Simulation summary

## NaUO3 (Pm-3m)
TM results
volume: 15.5 A^3/atom
experiment: NaUO3 (Pnma): volume = 14.14 Å³/atom (diffraction)

## hexagonal Lu3O (lutetium oxide) (P63/mcm, #193)
HSE12s+SOC results
volume: 22.2 A^3/atom

## monoclinic ordered PtGeTe0.5Se0.5 (P21, #4), +2% uniaxial strain parallel to [010]
DFT-r2SCAN results
ΔE vs. the undeformed cell: 5.180 meV per atom
uniaxial tensile stress (negative in compression): 4.255 GPa

## cubic intermetallic LiAu4Sn (F-43m, #216)
DFT-PBEsol results
N(E) within ~0.2 eV of EF: 0.571 states/eV per atom

## tetragonal BaMn2Ge2 (barium manganese germanide) (I4/mmm, #139), ε_biax = +1% in the (001) plane
DFT-PBEsol results
ΔE vs. the undeformed cell: 1.149 meV per atom
average in-plane stress (σxx + σyy)/2 (tensile > 0): 0.929 GPa

## tetragonal intermetallic Cr2Mn3Al (P4/mmm, #123), external pressure of 7.5 GPa
DFT-r2SCAN results
volume: 10.9 A^3/atom

## tetragonal Au5NiSb (gold nickel antimonide) (P4/mmm, #123), with the lattice vectors of Au5NiAs
DFT-r2SCAN results
elastic constant C33: 194.4 GPa
elastic constant C44: 50.20 GPa
VRH Poisson's ratio: 0.406
vL (polycrystal): 3.589 km s⁻¹

## monoclinic C28H16N2 (C2/c, #15), under +2.4% shear between [010] and [001]
r2SCAN+D3(BJ) results
remark: doubtful
directionally averaged hole effective mass (harmonic mean): 4.926 m0

## trigonal Mg5ZnSe3Te3 (P3m1, #156), ε_biax = +0.75% in the (11-20) plane
PET-MAD-S 1.6 (machine-learned potential) results
volume: 29.3 A^3/atom

## tetragonal MgRuCo2C (magnesium ruthenium cobalt carbide) (P4/mmm, #123)
DFT-PBEsol results
remark: without LO-TO splitting
top zone-centre optical mode: 612 1/cm

## tetragonal Rb2SCl4Br2 (I4/mmm, #139)
DFT-HSE06 results
E_f: -0.95 eV/atom

## trigonal ZrSiC2 (P3m1, #156)
PET-OMat-S (machine-learned potential) results
volume: 13.5 A^3/atom

## half-Heusler HfPtPb
DFT (LDA) results
E_f: -0.72 eV/atom

## LiAg2SbCl6 (R3)
SCAN results
remark: doubtful
directionally averaged hole effective mass (harmonic mean): 2.304 m0

## tetragonal BeMg3Te4 (beryllium magnesium telluride) (P-4m2, #115)
SevenNet-0 (machine-learned potential) results
lowest Γ-point phonon frequency excluding acoustic modes (imaginary reported as negative): 45.39 1/cm

## trigonal MoPbO2 (molybdenum lead oxide) (P3m1, #156)
DFT (LDA) results
volume: 13.7 A^3/atom

## zinc blende ZnS
HISS results
volume: 19.6 A^3/atom
experiment: volume = 19.84 Å³/atom (diffraction)

## tetragonal KAlTe2 (potassium aluminum telluride) (P42/m, #84)
evGW0@PBEsol results
theoretical minimum vertical band gap: 4.028 eV

## triclinic intermetallic FeCo3Pd (P-1, #2), P-1 chemical order, 75% hetero-pairs
DFT-HSE06 results
magnetization M: 1.85 Bohr magnetons per atom

## rhombohedral Ti2Nb2CrN5 (titanium niobium chromium nitride) (R-3m, #166), R-3m chemical order, 43% hetero-pairs
DFT-PBEsol results
E_f: -1.35 eV/atom

## orthorhombic intermetallic Ag7Al (Fmmm, #69)
DFT-r2SCAN results
cell parameter a: 5.788 angstrom
cell length b: 8.155 angstrom
cell parameter along the c axis: 11.51 angstrom
ρ_calc: 9.558 g/cm^3
average distance from each atom to its closest neighbor: 2.830 angstrom
distance from aluminum to the closest atom in its first coordination shell: 2.811 angstrom

## rhombohedral Ti2GaN (titanium gallium nitride) (R-3m, #166)
RPA@PBEsol results
remark: doubtful: it includes the strain energy of another functional's geometry
E_f: -1.17 eV/atom

## tetragonal LaBi (lanthanum bismuthide) (P4/mmm, #123), external pressure of 4.5 GPa
DFT-HSE06 results
theoretical band gap Eg: 0.00 eV
experiment: LaBi (NaCl type, Fm-3m) at ambient pressure: band gap = 0 eV (a metal, no gap)

## monoclinic CsCuAs (cesium copper arsenide) (C2/m, #12), ε_biax = -1.5% in the (100) plane
HSE12s results
N(E) within ~0.2 eV of EF: 0.310 states/eV per atom

## trigonal Pb5CdTe6 (lead cadmium telluride) (P-3m1, #164), external pressure of 2 GPa
DFT-HSE06 results
theoretical minimum vertical band gap: 1.084 eV

## ZrRuSi (P21/m)
PET-MAD-S 1.6 (machine-learned potential) results
total energy with respect to the P-62m structure: 64.32 meV per atom

## tetragonal AgCuHgSiSe4 (I-4, #82)
SCAN0 results
strong-absorption onset (α = 10 μm⁻¹): 2.277 eV
R at 589 nm: 26.59 %
refractive index at a wavelength of 589 nm: 3.103
optical constant k at λ = 589 nm: 0.272
refractive index at a wavelength of 193 nm: 2.221
optical constant k at λ = 193 nm: 1.532

## orthorhombic ordered CdS0.6Te0.4 (Imm2, #44), ε_biax = -0.75% in the (010) plane
DFT-PBEsol results
volume: 28.0 A^3/atom

## tetragonal intermetallic CoCuIn (I4mm, #107)
BEEF-vdW results
elastic constant C13: 106.2 GPa
elastic constant C33: 134.5 GPa
elastic constant C44: 68.57 GPa
VRH Poisson's ratio: 0.341
vL (polycrystal): 4.393 km s⁻¹
polycrystalline shear wave velocity: 2.158 km s⁻¹

## monoclinic Cu2ZnSiSe2Te2 (C2, #5)
DFT (LDA) results
E_f: -0.14 eV/atom

## NbCu3Al (Cmcm), -1.5% uniaxial strain along [001]
DFT-HSE06 results
theoretical band gap Eg: 0.00 eV

## CuZrN2 (P3m1)
DFT-HSE06 results
remark: without LO-TO splitting
top zone-centre optical mode: 630 1/cm